Computed values

## SrCrS2 (space group #129)
LDA results
net magnetic moment μ: 0.88 μB per atom

## NpSe2 (space group #129)
MACE-MPA-0 (machine-learned potential) results
formation energy: -1.07 eV atom⁻¹

## HfWO4 (space group P-421m)
PET-OMat-S (machine-learned potential) results
remark: doubtful: it relaxed to a cell whose proportions differ from the given one's by over 8%
volume: 12.6 Å³/atom

## MoSe2 (space group #187), at a pressure of 1.5 GPa
HSE06+D3 results
calculated energy band gap: 1.71 eV
experimental value: MoSe2 (P-6m2): optical gap = 1.54 eV (film, 1 layer, room-temperature photoluminescence)

## hexagonal Fe3Ge, magnetic moments in a 90° spiral
PBEsol results
net magnetic moment μ: 0.00 μB per atom
experimental value: Fe3Ge (Ni3Sn type (D019), P63/mmc): saturation moment per atom = 1.65 μB (extrapolated to 0 K)

## Hg2Cd3S4Te (space group R3m), +1.5% biaxial strain in the (10-10) plane
SevenNet-0 (machine-learned potential) results
strain energy per atom: 2.285 meV per atom
half-trace of the in-plane stress tensor (compression negative): 0.861 GPa

## SrC6 (space group #221)
WC results
remark: doubtful
density of states N(E) averaged over approximately EF ± 0.2 eV: 0.487 states/eV per atom

## AgAlSiTe2Se2 (space group P1)
PET-OMAD-S (machine-learned potential) results
formation energy: -0.32 eV atom⁻¹

## Cd8SeTe7 (space group #160)
PBEsol results
electron effective mass m*: 0.05 m_0

## HfPtSe2Te2 (space group C2/m)
MS0 results
density of states N(E) averaged over approximately EF ± 0.2 eV: 0.214 states/eV per atom

## TaNb3As4Se4 (space group #5), at a pressure of 10 GPa
r²SCAN results
density of states N(E) averaged over approximately EF ± 0.4 eV: 0.548 states/eV per atom

## LuCuO3 (space group #57), applied [010]–[001] shear of +2.25%
r²SCAN results
calculated energy band gap: 0.96 eV

## MgInF5 (space group #15)
r²SCAN results
formation energy: -3.25 eV atom⁻¹

## Ag8Al3Ga3 (space group Pm), Pm order with 42% unlike pairs
r²SCAN results
density of states N(E) averaged over approximately EF ± 0.4 eV: 0.270 states/eV per atom
energy difference ΔE with respect to the Pm arrangement having 67% dissimilar-atom pairs: -2.490 meV per atom

## Ti3TaSe8 (space group #164)
GFN1-xTB (tight binding) results
remark: doubtful: it relaxed to a cell whose proportions differ from the given one's by over 8%
density of states N(E) averaged over approximately EF ± 0.4 eV: 1.375 states/eV per atom

## Ti3Ir (space group #225)
HSE06 results
remark: not the ground state
volume: 15.6 Å³/atom
experimental value: Ti3Ir (Pm-3n): volume = 15.64 Å³/atom (diffraction)

## Nb3Ag4 (space group #139)
SG4 results
density of states N(E) averaged over approximately EF ± 0.2 eV: 0.652 states/eV per atom

## GaAsAl4N2P4 (space group Cm), on the lattice of InGaAl4N2P4
DD-RSH-CAM results
calculated minimum direct energy gap: 1.552 eV

## TiAuF6 (space group #225)
PET-MAD-S 1.6 (machine-learned potential) results
volume: 17.5 Å³/atom

## C6H4Br2O2S (space group #7)
HSE06+D3(BJ) results
electron effective mass m*: 0.97 m_0

## RbCs5As2 (space group #156)
r²SCAN results
formation energy: -0.40 eV atom⁻¹

## V3Co4Ge4 (space group #71)
PET-OMat-S (machine-learned potential) results
formation energy: -0.20 eV atom⁻¹

## Sc2S3 (space group #70), -1.6% axial strain in the [001] direction
PBEsol results
remark: doubtful
electron effective mass m*: 0.40 m_0

## LaFCl2 (space group #194), biaxial ε∥ = -0.8%, (0001) plane
r2SCAN+D3(BJ) results
calculated energy band gap: 4.83 eV

## PbSnCdSe3 (space group #11)
SOGGA results
formation energy: -0.42 eV atom⁻¹

## Sc2Nb2O7 (space group #227)
MACE-MPA-0 (machine-learned potential) results
volume: 11.5 Å³/atom

## Sr6N2BiAs (space group #225)
PBEsol results
formation energy: -0.94 eV atom⁻¹

## K6Na6BiP3 (space group #8)
WC results
remark: doubtful: the gap is so narrow that the bands may be crossed or inverted
calculated energy band gap: 0.12 eV

## Ba3Sc2HfO9 (space group #164)
vdW-DF-cx results
calculated energy band gap: 0.00 eV

## C8H14O4 (space group #1)
HSE06+D3(BJ) results
remark: doubtful: the cell may not be fully relaxed
calculated minimum direct energy gap: 6.907 eV
hole effective mass (harmonic mean over directions): 3.072 m_0

## Co3Ni2Cu2 (space group #12)
MACE-MPA-0 (machine-learned potential) results
polycrystalline shear modulus in the Voigt-Reuss-Hill approximation: 87.72 GPa
Young's modulus (Voigt–Reuss–Hill average): 226.8 GPa
ν (Hill average): 0.293
longitudinal sound velocity vl (polycrystalline): 5.804 km s⁻¹
speed of sound (shear waves, polycrystal): 3.142 km s⁻¹
θD^el: 465.9 K

## Zn2SiO4-V, biaxial ε∥ = -1.5%, (001) plane
HSE06 results
calculated minimum direct energy gap: 4.383 eV
strain energy per atom: 4.359 meV per atom
half-trace of the in-plane stress tensor (compression negative): -4.672 GPa
experimental value: unstrained Zn2SiO4 (willemite, R-3): band gap = 5.4 eV